DFT results

With rev-vdW-DF2, we obtain for a free-standing 2D crystal of 2H-WS₂ (1 layer) a theoretical bandgap energy of 1.89 eV. Experiment gives WS2 (single layer 1H, P63/mmc) a band gap of 2.4 eV (monolayer, film). Calculations on ordered PbS₀.₅Se₀.₅ in R-3m with rev-vdW-DF2 yield a theoretical bandgap energy of 0.23 eV. Measurements on PbS0.5Se0.5 (alloy, Fm-3m) find a band gap of 0.33 eV (300 K). With DFT (r2SCAN), we obtain for the (100) face of Ga₂BAs₃ in Imm2 (7.6 Å film) a theoretical bandgap energy of 0.84 eV. With PBE+D3, we obtain for NaBiS₂ in R-3m a theoretical bandgap energy of 1.48 eV. Experimentally, NaBiS2 (alloy, Fm-3m) has a band gap of 1.4 eV (nanostructure, optical absorption).